rhombohedral Zn₃InGaO₆ (R3m), uniaxial [0001] strain of +3% by PBE+D3(BJ) => electron effective mass m* 0.16 m_e; vs observed: unstrained Zn3InGaO6 (R-3m): electron mass 0.2 m_e (Seebeck coefficient against carrier density)
trigonal Fe₂Ni (P-3m1) by LDA => total magnetic moment per atom 1.74 μB/atom
PtHgSeTe (P4/mmm), on the lattice of PtPbSeTe by PBEsol => N(E) within ~0.2 eV of E_F 0.560 states/eV per atom, average Fermi velocity 8.255 10⁵ m/s
tetragonal Bi₂RuAlO₆ (P4/mmm) by MACE-MPA-0 (machine-learned potential) => formation energy -1.50 eV/atom